Computed values

Within GGA-PBE, In2BN3 in Cmc21, no. 36 is found to have a computed band gap of 1.03 eV.
The (11-20) surface of InGaAs2 in P3m1 (6.3 Å film) was studied in GGA-PBE, where its computed band gap equals 0.88 eV. As measured, Ga0.5In0.5As (alloy, F-43m) has a band gap of 0.72 eV (polycrystal, 300 K, direct, n = 5e16 to 2.5e18 cm-3, photoconductivity).
A (110)-oriented surface of stishovite (silica) in P42/mnm, no. 136 (6.0-Å-thick slab) was studied in HSE06@PBE, where its computed band gap equals 6.04 eV. Experimentally, bulk SiO2 (P42/mnm) has an optical gap of 8.75 eV (single crystal, 290 K, optical absorption threshold).
Within HSE06@PBE, w-boron nitride in P63mc, no. 186 is found to have a computed band gap of 6.58 eV. In the lab, BN (hexagonal, P63/mmc) shows a band gap of 6.5 eV (approximate value).
orthorhombic barium hydride was studied in HSE06@PBE, where its computed band gap equals 3.80 eV.
CuPt-ordered GaAlAs2 was studied in HSE06@PBE, where its computed band gap equals 1.63 eV.
Within rev-vdW-DF2, a two-dimensional crystal of MoSn2S6 in C2/m, no. 12 (2L) is found to have a computed band gap of 0.00 eV.
The (11-20) surface of In2AlP2As in P3m1 (4.2 Å film) was studied in GLLB-SC, where its computed band gap equals 3.22 eV.